Computed values

| compound | space group | theory | volume [Å³/atom] | experiment |
|---|---|---|---|---|
| CaSiO3 | C2/c | r²SCAN | 12.5 | CaSiO3 (P-1): volume 12.18 Å³/atom (diffraction) |
| Zr3O | R32 | r²SCAN | 18.0 | Zr3O (R-3c): volume 17.83 Å³/atom (diffraction) |